Simulation summary

Hg2Mn3S2Te3 (space group R3m)
functional: LDA
remark: not the ground state; doubtful: it includes the strain energy of another functional's geometry
E_f: -0.06 eV atom⁻¹

Pb4GeSn3 (space group Cmm2), +3.6% uniaxial strain along [001]
functional: PBEsol
remark: without LO-TO splitting
highest Γ-point phonon frequency: 186 cm-1

CuGaSn2O6 (space group R3)
functional: PBEsol
remark: doubtful: the average over energy may be far from the value at the Fermi level itself, and can even change the other way
near-Fermi-level density of states (DOS, window half-width ≈ 0.2 eV): 0.730 states/eV per atom

W2MnSe4Te2 (space group P3m1)
functional: rVV10
remark: not the ground state
E_f: -0.28 eV atom⁻¹

InGaAlN3 (space group P63mc)
functional: PBEsol
hole effective mass (harmonic mean over directions): 0.593 m_0
polycrystalline shear modulus in the Voigt-Reuss-Hill approximation: 83.09 GPa
VRH-averaged elastic modulus E: 214.1 GPa
single-crystal elastic constant C11: 283.7 GPa
single-crystal elastic constant C12: 112.8 GPa

SrCu2F6 (space group P-31m)
functional: PBEsol
volume per atom: 13.9 Å3/atom

Ni2AgAl3 (space group Cmmm)
functional: HSE06
remark: without LO-TO splitting
highest Γ-point phonon frequency: 344 cm-1

TiPt (space group Cmcm)
functional: HISS
near-Fermi-level density of states (DOS, window half-width ≈ 0.2 eV): 0.224 states/eV per atom
mean Fermi velocity ⟨v_F⟩: 2.098 10⁵ m/s

Mg4Cu3AgSb4 (space group P-43m)
functional: PBEsol
near-Fermi-level density of states (DOS, window half-width ≈ 0.4 eV): 0.135 states/eV per atom
polycrystalline shear modulus in the Voigt-Reuss-Hill approximation: 34.00 GPa
VRH-averaged elastic modulus E: 88.24 GPa
highest Γ-point phonon frequency of the simulation cell: 232.8 cm-1
mixing enthalpy with respect to F-43m MgAgSb and F-43m MgCuSb: 5.047 meV/atom
polycrystalline Poisson's ratio ν (Hill average): 0.298

TaW2Ti2 (space group I4/mmm)
functional: PBEsol
lowest optical phonon frequency at Γ (imaginary shown as negative): 83.60 cm-1
ρ_ph(300 K) in the ab plane: 31.59 uOhm cm
300 K lattice-scattering resistivity along c: 64.92 uOhm cm
total EPC strength λ: 1.140
mean free path of electrons at 300 K: 2.113 nm

TiO2 (space group P3221)
functional: PBEsol
remark: without LO-TO splitting
highest Γ-point phonon frequency: 975 cm-1
expt.: TiO2 (rutile, P42/mnm): highest zone-centre phonon 826 cm⁻¹ (Raman)

half-Heusler LuNiSb (space group F-43m), at 4 GPa
functional: r²SCAN
calculated min. direct gap: 1.379 eV

Ru2CuAl (space group P4mm)
functional: r²SCAN+rVV10
E_f: -0.19 eV atom⁻¹

Ga3AsBi2 (space group I-4m2)
functional: PET-OMat-S (machine-learned potential)
remark: metallic, and in good metals electrons carry most of the heat; the lattice part leaves out scattering by electrons, so may be too high
mean κ_lat (T = 300 K): 5.123 W/mK
in-plane (⊥ c) lattice thermal conductivity at 300 K: 5.612 W/mK
phonon thermal conductivity along the c-axis at 300 K: 4.147 W/mK
mean κ_lat of the monoisotopic crystal at T = 300 K: 5.147 W/mK

VFeSb (space group P63/mmc)
functional: PBEsol
near-Fermi-level density of states (DOS, window half-width ≈ 0.2 eV): 1.389 states/eV per atom

Si5CGe4 (space group R3m)
functional: GFN1-xTB (tight binding)
volume per atom: 20.6 Å3/atom